First-principles data

PBEsol predicts that Cr2N (space group P-3m1) has a mean atomic volume of 9.5 Å3/atom. In the lab, Cr2N (P-31m) shows a volume of 9.97 Å³/atom (diffraction).
r2SCAN gives PuZrN2 (space group I41/amd) a mean atomic volume of 13.5 Å3/atom.
PBE predicts that Hf3IrPt2Sn3 (space group I-4m2) has a mean atomic volume of 21.7 Å3/atom.
HSE06 predicts that ZnInGaTe4 (space group I-4) has a mean atomic volume of 32.5 Å3/atom.